Computed values

formula, symmetry, case, observed, functional, remark, result
WRu2Si, P4/mmm, -, -, PET-OMAD-S (machine-learned potential), -, K_0 288 GPa
Ba2FeO3, Immm, -, -, DFT (LDA), -, DOS near E_F (about ±0.4 eV) 0.566 states/eV per atom; spin polarization near the Fermi level -74.68 %; largest atomic spin magnetic moment 2.680 μB
barium hexafluoroiridate(IV), R-3m, +1.5% isotropic strain within the (11-20) plane, -, DFT-PBEsol, -, net magnetic moment μ 0.1 Bohr magnetons per atom
IrCuAl4, C2/m, -, -, optB88-vdW, -, formation enthalpy -0.4 eV atom⁻¹
ScIn3Se6, R3m, -, -, r2SCAN+D3(BJ), -, lowest optical phonon frequency at Γ (imaginary shown as negative) -67.22 1/cm
Mg7Se2Te5, R3m, strained +1.8% in shear between [11-20] and [0001], -, DFT-r2SCAN, -, energy relative to the unstrained structure 0.395 meV per atom; shear component of the stress tensor 0.223 GPa
Mg2OsRuO8, P2, -, -, MACE-MPA-0 (machine-learned potential), -, mean atomic volume 11 Å^3/atom
LiLa2CuO2S2, P-4m2, -, -, DD-PBE0, -, calculated minimum direct band gap 3.490 eV
IrIn6, P4/mmm, -, -, mBEEF, doubtful, DOS near E_F (about ±0.2 eV) 0.470 states/eV per atom
tin monoxide, Pmn21, +2% isotropic strain within the (001) plane, unstrained SnO (P4/nmm): refractive index 2.78 (at 589 nm), HSE06+BSE, -, n(589 nm) with excitonic effects 3.065
Tl2HfZrS4Cl2, Pm, -, -, DFT-r2SCAN, -, maximum phonon frequency at Γ (simulation cell) 332.7 1/cm; enthalpy of mixing ΔH_mix from the P21/m end members TlHfS2Cl and TlZrS2Cl 0.261 meV per atom
NaGeP, P63mc, -, -, PET-OMat-S (machine-learned potential), without LO-TO splitting, highest Γ-point phonon frequency 368 1/cm
barium zincate, P3121, -, -, r2SCAN+D3(BJ), -, mean clamped-ion dielectric constant 3.880; polarization-averaged long-wavelength refractive index 1.970; birefringence Δn (n_e − n_o) 0.011
MgHg2Zn2Te5, Imm2, -, -, DFT-PBEsol, -, harmonic mean of the directional hole effective masses 0.117 m₀; Hill-averaged shear modulus G_H 16.27 GPa; Hill Young's modulus E_H 43.40 GPa; Voigt-Reuss-Hill Poisson ratio ν_VRH 0.334; longitudinal wave velocity of the polycrystalline aggregate 3.221 km s⁻¹
Fe2P-type Pd2Ge, -, +1% isotropic strain within the (0001) plane, -, SevenNet-l3i5 (machine-learned potential), -, mean atomic volume 16 Å^3/atom
ordered Sc0.6Al0.4N, R-3m, -, -, DFT-HSE06, -, calculated VBM–CBM gap 1.6 eV
palladium silicide, Fm-3m, -, Pd2Si (P-62m): volume 13.94 Å³/atom (diffraction), DFT-r2SCAN, -, mean atomic volume 15 Å^3/atom
L21 Fe2MnGa, Fm-3m, -, -, DFT-HSE06, not the ground state; doubtful, mean atomic volume 14 Å^3/atom
Nb4Ni, C2/m, -, -, MACE-MPA-0 (machine-learned potential), -, K_0 182 GPa
Zn2SnSe4, I-4, -, -, DFT (LDA), -, calculated VBM–CBM gap 0.8 eV
Zr2SiGeO8, I-4m2, "+2% biaxial strain in the (110) plane, other dimensions held", -, rigid-ion Morse (force field), -, energy relative to the unstrained structure 14.27 meV per atom; mean biaxial stress (tension positive) 9.559 GPa
AgC2N3, Pnma, +2% biaxial strain in the (001) plane, -, AM05, -, calculated minimum direct band gap 3.756 eV
Hf4AuC2P, P-6m2, -, -, DFT-r2SCAN, -, density ρ 12.71 g/cm^3; mean distance to the closest neighbouring atom 2.428 Å; lattice parameter a 3.361 Å; lattice parameter c 12.90 Å; mean distance between the hafnium site and the 3 closest atoms 2.317 Å
rubidium hexachlorotellurate, I4/m, -, -, DFT (LDA), -, electron effective mass m* 0.44 m₀
TaNi2Ag, P4/mmm, lattice fixed to that of VNi2Ag, -, DFT-HSE06, -, lowest optical phonon frequency at Γ (imaginary shown as negative) 102.3 1/cm
Ti2NbRh3, P4/mmm, -, -, DFT-PBEsol, -, mean atomic volume 15 Å^3/atom
Sc2HfAlC, P4/mmm, -, -, DFT (LDA), -, mean atomic volume 17 Å^3/atom
InNbO4, P2/c, -, -, CAM-B3LYP, -, lowest optical phonon frequency at Γ (imaginary shown as negative) 122.2 1/cm
Ca2GaIO6, R3, -, -, LAK, -, harmonic mean of the directional hole effective masses 3.280 m₀
Ag2CdPbS2Se2, Fmm2, -, -, PET-OMAD-S (machine-learned potential), -, formation enthalpy -0.2 eV atom⁻¹
ordered AlP0.8Sb0.2, R3m, -, -, PET-OMAD-S (machine-learned potential), without LO-TO splitting, highest Γ-point phonon frequency 448 1/cm
Bi3AsS2Se4, Cm, -, -, r2SCAN+D3(BJ), -, density ρ 6.692 g/cm^3; mean distance to the closest neighbouring atom 2.723 Å; lattice parameter a 19.30 Å; unit cell dimension b 3.994 Å; lattice parameter c 7.012 Å; angle between the a and c axes of the conventional cell 96.80 °